First-principles data

Formula	Space group	System	Theory	Remark	Result	measured
AlGaAs2	P3m1, #156	-	GFN1-xTB (tight binding)	-	V/N 23 Å3/atom	-
Ga7P4As2Sb	P1	neutral Ga vacancy (next to 1 As, 1 P and 2 Sb), 28-atom cell, from the pure elements	revPBE+D3(BJ)	doubtful: it includes the strain energy of another functional's geometry	defect formation energy 2.3 eV	-
CaCdBiF	P4/nmm, #129	tellurium replacing bismuth, substituted fraction x = 1/8	r²SCAN	-	substitution energy E_sub -0.3 eV	-
ZrBeSi	Cmcm	neutral Si vacancy, under +0.75% of biaxial strain in the (10-10) plane (on the ordered crystal's own axes), 24-atom cell	GGA-PBEsol	-	mean outward relaxation of the nearest neighbours around the defect -0.140 Å; largest host-atom relaxation distance 0.170 Å	-
Ga2SeS	P3m1, #156	nanosheet, 4-layer-thick film	HSE06@PBE	-	calculated direct band gap 2.057 eV	-
orthorhombic ZnSiN2	Pna21	(010) surface, 12.6 Å film	GGA-PBE	-	valence band maximum below the vacuum level 6.0 eV	-
Ru3Sb	Pm-3m, #221	-	GGA-PBEsol	doubtful	average electron speed at the Fermi level 2.331 10⁵ m/s	-
C11b tungsten disilicide	-	-	LDA	-	V/N 13 Å3/atom	volume = 13.48 Å³/atom (diffraction)
Lu3Pt3In2Sn	Amm2, #38	-	GGA-PBE	-	V/N 21 Å3/atom	-
Zn2Cd6S3Se5	Cm, #8	-	GGA-PBE	-	orientationally averaged effective hole mass (harmonic average) 0.262 m0	-
MgCdSe2	P3m1	P substituting for Se (next to 1 Cd and 3 Mg), 5.56% P	GGA-PBE	-	lattice parameter a 4.306 Å; length of lattice vector c 7.028 Å; mean distance between the dopant and its 4 nearest neighbours 2.515 Å; change in cell volume per atom -0.488 %	-
Co2IrAl3	P-3m1, #164	-	SCAN	doubtful: it includes the strain energy of another functional's geometry	heat of formation -0.9 eV/atom	-
manganese disulfide	Pa-3, #205	(0 0 1) face, t_film = 10.9 Å	GGA-PBEsol	-	magnetic moment per atom 0.6 Bohr magnetons per atom	-
Ni6AlSi	P4/mmm, #123	-	WC	-	maximum local spin moment 0.142 Bohr magnetons	-
TaGa2Al	-	slab model of the (100) surface, ≈8 Å thick, Al → Tl substitution at the outermost Al sites	MS2	-	density of states N(E) averaged over approximately EF ± 0.2 eV 0.554 states/eV per atom	-
TiWAl6	P4/mmm, #123	vanadium replacing tungsten, substituted fraction x = 1/4	r²SCAN	-	density of states N(E) averaged over approximately EF ± 0.4 eV 0.253 states/eV per atom	-